Simulation summary

Compound, Space group, System, Theory, Remark, Result, measured
antiperovskite La3InN, Pm-3m, at 1 GPa, PBE, -, frequency of the lowest Γ-point optical mode (negative values denote imaginary frequencies) 80.62 cm⁻¹, -
monoclinic CuGaBr4, "P2/m, monoclinic", -, PBE+D3(BJ), -, volume per atom 24.7 Å3/atom, -
hexagonal WReTe4, "P-6m2, hexagonal", 1 GPa, LDA, -, calculated band gap Eg 0.00 eV, -
hexagonal Sr3FeN3, "P63/m, hexagonal", -, PET-OMat-S (machine-learned potential), not the ground state, E_f -0.68 eV per atom, -
ZrS2, P-3m1, on the lattice of TiS2, r2SCAN+rVV10, without LO-TO splitting, ω_max(Γ) 383 cm⁻¹, "unstrained ZrS2 (1T trigonal (phase I), P-3m1): highest zone-centre phonon 332.7 cm⁻¹ (powder, Raman scattering)"
trigonal HfTaAlC, "P-3m1, trigonal", -1.2% strain applied along the [0001] axis, PET-MAD-S 1.6 (machine-learned potential), -, strain energy 1.974 meV atom⁻¹; uniaxial stress σ (positive in tension) -3.385 GPa, -
orthorhombic caustic soda (NaOH), "Pbcm, orthorhombic", -, PBEsol+D3, -, E_f -1.55 eV per atom, NaOH (Cmcm): formation enthalpy -425.61 kJ/mol (298.15 K)
A15 trimolybdenum silicide, -, -, PBEsol, doubtful, N(E) within ~0.2 eV of EF 0.500 states/eV per atom, -
orthorhombic Al3PAs2, "Imm2, orthorhombic", +1% strain applied along the [010] axis, PET-OMAD-S (machine-learned potential), -, volume per atom 22.1 Å3/atom, -
trigonal Ag2AuAl, "P3m1, trigonal", 2.5 GPa, BLYP, -, volume per atom 18.4 Å3/atom, -
trigonal VW2NbS8, "P3m1, trigonal", +2.25% biaxial strain parallel to (0001), PBE+D3(BJ), "doubtful: the average over energy may be far from the value at the Fermi level itself, and can even change the other way", N(E) within ~0.4 eV of EF 0.310 states/eV per atom; spin polarization near EF -16.49 %, -
trigonal TiSiC2, "P3m1, trigonal", "[0001] axis strained by +1%, remaining dimensions unchanged", HSE06, -, calculated band gap Eg 1.68 eV, -
cubic BaTiO3, Pm-3m, +2% uniaxial strain along [001], GLLB-SC, -, average electron effective mass 0.75 mₑ, "unstrained BaTiO3 (phase not stated): electron mass 10 m_e (smallest effective mass, slightly oxygen-deficient)"
tetragonal TiVO4, "I-4m2, tetragonal", -, r2SCAN, doubtful: it includes the strain energy of another functional's geometry, E_f -2.92 eV per atom, -
tetragonal CdHgSe2, "P-4m2, tetragonal", -1.5% biaxial strain parallel to (001), Stillinger-Weber (force field), -, strain energy 3.128 meV atom⁻¹; half-trace of the in-plane stress tensor (compression negative) -1.214 GPa, -
cubic CuZn, "Pm-3m, cubic", in the AgZn lattice, PBE, -, calculated band gap Eg 0.00 eV, "unstrained CuZn (Pm-3m): band gap 0 eV (metallic, no gap)"
rhombohedral Ge7Si3, "R3m, rhombohedral", -, Tersoff (force field), without LO-TO splitting, ω_max(Γ) 496 cm⁻¹, -
triclinic TaNb3P4, "P1, triclinic", "P1 ordered phase, 38% dissimilar pairs", PBE, -, volume per atom 15.9 Å3/atom, -
La3Ti2N3O4, I-4m2, +1% uniaxial strain along [110], PBE, -, hole effective mass (harmonic mean over directions) 0.595 mₑ; strain energy 0.898 meV atom⁻¹; uniaxial stress σ (positive in tension) 2.276 GPa, -
monoclinic titanium orthosilicate (TiSiO4), "P2, monoclinic", "[010] axis strained by -3.6%, remaining dimensions unchanged", r2SCAN, -, avg. NN distance rNN 1.676 Å; shortest O–X distance (X in the first shell) 1.607 Å; longest O bond length in the first coordination shell 1.818 Å, -
GeInSb3Te7, P3m1, -, PET-OMat-S (machine-learned potential), doubtful: it includes the strain energy of another functional's geometry, E_f -0.15 eV per atom, -
TiPt2Pd, P4mm, -, SCAN, doubtful, N(E) within ~0.2 eV of EF 0.752 states/eV per atom, -
trigonal Zn2STe, "P3m1, trigonal", -, PBEsol, -, volume per atom 23.5 Å3/atom, -
zinc-blende SiGe, -, +1% biaxial strain parallel to (001), MACE-MPA-0 (machine-learned potential), -, strain energy 1.581 meV atom⁻¹; half-trace of the in-plane stress tensor (compression negative) 1.160 GPa, -
monoclinic Ag2YPS4, "C2/m, monoclinic", -, PET-OMAD-S (machine-learned potential), -, E_f -0.65 eV per atom, -
cubic W6PtAl, "Pm-3, cubic", "+1.5% equibiaxial strain in (001), other strain components zero", PET-OMAD-S (machine-learned potential), -, strain energy 14.03 meV atom⁻¹; half-trace of the in-plane stress tensor (compression negative) 9.421 GPa, -
hexagonal Sn3Ge3N8, "P-6, hexagonal", "[1-100] axis strained by +2%, remaining dimensions unchanged", PBEsol, -, avg. NN distance rNN 1.903 Å; shortest Ge–X distance (X in the first shell) 1.839 Å; longest Ge bond length in the first coordination shell 1.898 Å, -
LaInPb, I41md, -, SevenNet-0 (machine-learned potential), -, frequency of the lowest Γ-point optical mode (negative values denote imaginary frequencies) -42.55 cm⁻¹, -
monoclinic K2Hg3Pb2S8, "C2, monoclinic", -, PET-OMat-S (machine-learned potential), -, bulk modulus 14 GPa, -
monoclinic InGaSeTe, "Cm, monoclinic", +1.5% biaxial strain parallel to (100), PBE+D3(BJ), -, unit-cell edge length a 16.59 Å; lattice parameter b 4.117 Å; c lattice constant 7.067 Å; density 5.418 g/cm3; avg. NN distance rNN 2.630 Å; shortest Se–X distance (X in the first shell) 2.533 Å, -
tetragonal Pb3ZrTi2O9, "P4mm, tetragonal", +2% biaxial strain parallel to (001), PBEsol, -, strain energy 5.901 meV atom⁻¹; half-trace of the in-plane stress tensor (compression negative) 3.853 GPa, -
rhombohedral Na3AuI4, "R-3m, rhombohedral", -, PBEsol, -, hole effective mass (harmonic mean over directions) 0.936 mₑ, -